DFT results

PW91 run on In₃PAs₂(010) surface (Imm2), 19.2 Å thick finished: ionization potential = 4.82 eV
RPBE+U run on MgHgZnS₃(11-20) surface (P3m1), 6.0 Å thick finished: ionization potential = 5.87 eV
PBE+D3(BJ) run on beta-Si₃N₄(0001) surface (P6₃/m), 5.8 Å thick finished: ionization potential = 5.96 eV
PBE+D3(BJ) run on beta-Sn₃N₄(0001) surface, 6.9 Å thick finished: ionization potential = 5.19 eV [observed: Sn3N4 (Fd-3m): ionisation energy 5.9 eV (film)]
LDA run on InGa₂P₃(100) surface (I-4m2), 3.9 Å thick finished: ionization potential = 5.49 eV
r²SCAN run on TaSiC₂(11-20) surface (P3m1), 6.4 Å thick finished: ionization potential = 4.25 eV
HSE06 run on ordered Hg₀.₅Zn₀.₅S₀.₅Se₀.₅(11-20) surface (P3m1), 8.1 Å thick finished: ionization potential = 6.21 eV
r²SCAN run on YSc₅N₆(100) surface (C2/m), 13.8 Å thick finished: ionization potential = 3.94 eV
HSE06@PBE run on BaNa₂S₂(11-20) surface (P-3m1), 13.6 Å thick finished: ionization potential = 5.11 eV
PBEsol run on rutile SnO₂(001) surface (P4₂/mnm), 8.0 Å thick finished: ionization potential = 6.47 eV [observed: SnO2 (P42/mnm): ionisation energy 7.9 eV (valence band maximum relative to vacuum)]
PBE run on hexagonal Na₃Sb(0001) surface (P6₃/mmc), 4.8 Å thick finished: ionization potential = 2.77 eV [observed: Na3Sb (P63/mmc): ionisation energy 3.1 eV (film, effective photoemission threshold of photocathode)]
optB88-vdW run on ordered Ba₀.₅Sr₀.₅O(110) surface (P4/mmm), 13.6 Å thick finished: ionization potential = 3.37 eV
PBE run on ordered Hf₀.₅Ti₀.₅O₂(100) surface (Pmma), 3.9 Å thick finished: ionization potential = 7.12 eV
PBEsol run on GeSc₂SeTe₃(010) surface (Imm2), 5.9 Å thick finished: ionization potential = 4.58 eV
HSE06@PBE run on GaAl₂P₃(010) surface (Imm2), 5.8 Å thick finished: ionization potential = 5.98 eV
r²SCAN run on ordered W₀.₅Mo₀.₅Se₂ (C2/m), freestanding sheet, 1 monolayer finished: ionization potential = 5.43 eV